* Zr3Ag2PdAl3 [P-62m, no. 189]: SevenNet-l3i5 (machine-learned potential) volume 18.6 Å³/atom
* Zr3TiN4O2 [Cm, no. 8]: optB88-vdW calculated band gap 1.39 eV
* Sc2CuAgSn2S6 [Cm, no. 8], +2% uniaxial deformation along [100], cell otherwise fixed: DFT (PBEsol) lowest optical phonon at the zone centre (negative if imaginary) 31.19 cm⁻¹
* PbRuF6 [R-3, no. 148]: r2SCAN meta-GGA (remark: doubtful: the run may have ended in a false, metastable or unconverged electronic or spin state) lowest optical phonon at the zone centre (negative if imaginary) -956.0 cm⁻¹
* YAuAgMg [F-43m, no. 216]: r2SCAN meta-GGA density of states within about 0.2 eV of the Fermi level 0.585 states/eV per atom, mean Fermi velocity 6.297 10⁵ m/s, Drude plasma energy (mean over directions) 5.746 eV, resistivity times mean free path, ρλ (mean over directions) 10.69 10⁻¹⁶ Ω m²
* Mo3S3Se2Te [Cm, no. 8]: MACE-MPA-0+D3(BJ) (machine-learned potential) shear modulus (Hill average) 31.22 GPa, Young's modulus (Hill average) 78.62 GPa, Poisson's ratio (Hill average) 0.259
* Mg2Pd2Ga [Immm, no. 71]: r2SCAN meta-GGA density of states within about 0.2 eV of the Fermi level 0.339 states/eV per atom
* SiC (carborundum) [C2/m, no. 12], -3.6% uniaxial deformation along [100], cell otherwise fixed: GFN1-xTB (tight binding) (remark: without LO-TO splitting) top optical phonon 925 cm-1; vs experiment: unstrained SiC (3-layer polytype, F-43m): highest zone-centre phonon = 795 cm⁻¹ (Raman)
* Ga4CO4 [I-4], +0.5% uniaxial strain along [110]: DFT (PBEsol) static permittivity 8.3
* ScInN2 [P3m1, no. 156], -4.5% uniaxial deformation along [1-100]: MS-B86bl volume 15.2 Å³/atom
* InGa3As2Sb2 [R3m, no. 160], -3% biaxial strain parallel to (11-20): r2SCAN meta-GGA strain normal to the (11-20) plane 2.169 %
* K2CaCd2Te4 [C2/m, no. 12]: r2SCAN meta-GGA mean distance from the K site to its 10 nearest neighbours 3.829 Å
* Sr2AgAuAsPO8 [Amm2, no. 38]: r2SCAN meta-GGA hole mass (harmonic mean over directions) 1.707 m_e, highest zone-centre vibration of the computed cell 993.0 cm⁻¹, energy of mixing from Sr2Ag2AsPO8 and Sr2Au2AsPO8 in the Amm2 structure 7.03 meV/atom
* Li3MoO3F3 [R3]: r²SCAN+D3(BJ)-ATM lowest optical phonon at the zone centre (negative if imaginary) 166.6 cm⁻¹, mean electronic relative permittivity 2.866, long-wavelength refractive index (mean over directions) 1.693, birefringence (extraordinary less ordinary index) -0.137
* SrAu2GeS2Se2 [C2, no. 5]: r2SCAN meta-GGA (remark: doubtful: two programs disagree under PBEsol) calculated band gap 1.35 eV
* W2NiAl3 [R-3m, no. 166], -4.5% uniaxial deformation along [0001], cell otherwise fixed: EAM (force field) (remark: doubtful: it relaxed to a cell whose proportions differ from the given one's by over 8%; without LO-TO splitting) top optical phonon 484 cm-1
* BaCd4La [F-43m, no. 216]: HSE06 hybrid DFT energy of formation -0.31 eV/atom
* Na2LiTaO4 [Cm, no. 8]: DFT (PBEsol) mean electronic relative permittivity 3.583, long-wavelength refractive index (mean over directions) 1.893
* NaHI2 [I4/mcm, no. 140]: DD-r²SCANH calculated band gap 5.22 eV
* MgMo4AlC2 [P-6m2, no. 187]: DFT (PBEsol) volume 13.6 Å³/atom
* Mo3Pb [Pm-3n, no. 223]: DFT (PBEsol) Poisson's ratio (Hill average) 0.320, longitudinal speed of sound in a polycrystal 5.306 km/s, transverse speed of sound in a polycrystal 2.731 km/s, elastic Debye temperature 355.5 K
* MgCd2Be2Te5 [I-4m2, no. 119]: r2SCAN meta-GGA energy of formation -0.57 eV/atom
* TiAs2O6F2 [P-3m1, no. 164]: r²SCAN+D3(BJ) (remark: doubtful) mean electron mass 1.03 m_e
* TiNiCuAl [F-43m, no. 216], pressurized to 8 GPa: vdW-DF-cx lowest optical phonon at the zone centre (negative if imaginary) 125.6 cm⁻¹